Simulation summary

* LuPt2Si2 (P4/nmm): r²SCAN cell volume per atom 16.8 Å^3/atom; vs observed: LuPt2Si2 (I4/mmm): volume 16.67 Å³/atom (diffraction)
* CaNd8S9F8 (I4/mmm): r²SCAN formation enthalpy -3.27 eV atom⁻¹
* 3-fold coordinated VO with a neighboring Sr atom in HfO2 for Δμ(O) = −2 eV: VASP (PBEsol, Makov-Payne) thermal depth of the first trapped electron 0.977 eV, U_eff 0.812 eV, E_bind 1.79 eV
* BP, doped with 10^19.7 cm⁻³ Be, grown at 1100 °C with anion share 0.29: HSE (25% exact exchange, 33% in cubic BN) defect energies in mass action log₁₀ of the free-hole density nh in cm⁻³ 19.69, decimal logarithm of the solubility in atoms per cubic centimetre 19.08, supersaturation (μ − μ_sat) 0.355 eV
* UAsTe (I4/mmm): r²SCAN ρ_calc 9.36 g/cc, decomposition energy ΔEd (compound minus competing phases) -30 meV per atom, cohesive energy of the solid 4.55 eV atom⁻¹, Fermi-level density of states 0.68 per eV per atom; vs observed: density 9.836 g/cm³ (UGeTe type, X-ray diffraction)
* KVO3·H2O (Pnma): r²SCAN ρ_calc 2.59 g/cc, decomposition energy ΔEd (compound minus competing phases) 13 meV per atom, cohesive energy of the solid 4.66 eV atom⁻¹
* Si: silicon with 1 Li and 1 H added, and 1 Si removed, in charge state −2, structure e72966: our DFT code (PBEsol) energy change from the start -0.14 eV
* CuAl4Sb3Te2 (C2): PBE ρ_calc 4.47 g/cc, decomposition energy ΔEd (compound minus competing phases) 48 meV per atom, cohesive energy of the solid 3.23 eV atom⁻¹
* HfZr2Ir3Sb3 (Imm2): r2SCAN+D4 cell volume per atom 20.9 Å^3/atom
* Li2SiO3 (C2221): PBEsol formation enthalpy -2.56 eV atom⁻¹; vs observed: Li2SiO3 (Cmc21): formation enthalpy -1648.1 kJ/mol (298 K)
* V3GeN (Cmcm), (130) face: PET-MAD transition-state energy ETS for dissociative adsorption of N2 (ML force field for both relaxation and energies) 0.08 eV, MLIP molecular adsorption energy of N2 (MLIP-relaxed structures) -0.74 eV, dissociative adsorption energy of N2 with fragments on neighboring sites, relaxed and evaluated with a machine-learned potential -1.98 eV
* heavily phosphorus-doped germanium layer (1×10²⁰ cm⁻³, starting thickness 100 nm) on gallium-doped material (1×10¹⁷ cm⁻³) after a 55 s hold at 680 °C: VASP (PBE) electrically active surface concentration 6.61 10¹⁹ cm⁻³